* HfTi₇Si₇Ge (Pm, monoclinic): AM05 theoretical E_gap 0.0 eV
* Sc₂TaNbO₈ (P2, monoclinic), uniaxial strain ∥ [100]: +2.4%: GGA-PBEsol theoretical E_gap 3.6 eV
* Si3Ge2Sn (P3m1), +1% biaxial strain in the (0001) plane, other dimensions held: GLLB-SC theoretical E_gap 0.4 eV
* Be12V (I4/mmm), +1% biaxial strain in the (001) plane: revTPSS theoretical E_gap 0.0 eV; vs measured: unstrained Be12V (I4/mmm): band gap 0 eV (a metal, no gap)
* SiO₂ (C2, monoclinic), -1.5% (001) biaxial strain: HSE06@PBE theoretical E_gap 7.5 eV; vs measured: unstrained SiO2 (P3221): optical gap 9.65 eV (low-loss EELS onset)
* MoAg (Cmmm), -1.6% biaxial strain in the (100) plane: r²SCAN theoretical E_gap 0.0 eV
* Sr3HfZr2O9 (P4/mmm), on the lattice of Sr3HfTi2O9: GGA-PBE theoretical E_gap 3.6 eV
* MgSnO₂ (P4mm, tetragonal), with the lattice vectors of CdSnO₂: PBEsol0 theoretical E_gap 2.8 eV
* MgZn₃O₄ (I4̄2m, tetragonal), (100) in-plane biaxial strain of +1.5%, no out-of-plane cell relaxation: DFT-LDA theoretical E_gap 1.0 eV; vs measured: MgZn3O4 (alloy, P63mc): band gap 3.83 eV (film, optical absorption)
* orthorhombic FeS₂: GGA-PBEsol theoretical E_gap 0.9 eV
* BiI₃ (P3̄1m, trigonal): HSE theoretical E_gap 2.7 eV; vs measured: BiI3 (R-3): band gap 1.7 eV (direct)
* ZnP2O6 (Cc): GGA-PBEsol theoretical E_gap 4.8 eV
* Ti₂TaPd₃Ge₃ (Amm2, orthorhombic), -1.5% (100) biaxial strain: GGA-PBE theoretical E_gap 0.0 eV
* TiPtS₃Se, sheet: HSE03 theoretical E_gap 1.3 eV
* BSb (F4̄3m, cubic): r²SCAN+D3(BJ) theoretical E_gap 0.8 eV
* FePd₃ (Pm3̄m, cubic), with the lattice vectors of FeCo₃: GGA-PBE theoretical E_gap 0.0 eV; vs measured: unstrained FePd3 (Fm-3m): band gap 0 eV (a metal, no gap)
* VTaC₂ (P6̄, hexagonal), -2.4% (112̄0) biaxial strain: GGA-PBE theoretical E_gap 0.0 eV
* NaBiHfTiO₆ (F4̄3m, cubic): GGA-PBEsol theoretical E_gap 1.3 eV
* NiWMo₂ (Cmm2, orthorhombic), uniaxial strain ∥ [100]: +1.6%: GGA-PBEsol theoretical E_gap 0.0 eV
* rutile-type CaBr₂, uniaxial strain ∥ [110]: -1%: HSE06@PBE theoretical E_gap 5.8 eV
* MgHg2SeTe2 (P3m1): rSCAN theoretical E_gap 0.0 eV
* Ge (P4₃2₁2, tetragonal): vdW-DF-cx theoretical E_gap 0.5 eV
* InGaN₂ (P3m1, trigonal): HSEsol theoretical E_gap 1.2 eV; vs measured: In0.5Ga0.5N (alloy, wurtzite, P63mc): band gap 1.75 eV (film, 295 K, optical absorption)
* LaIr₃ (R3̄m, rhombohedral), +1.6% (0001) biaxial strain: r²SCAN+rVV10 theoretical E_gap 0.0 eV; vs measured: unstrained LaIr3 (R-3m): band gap 0 eV (a metal, no gap)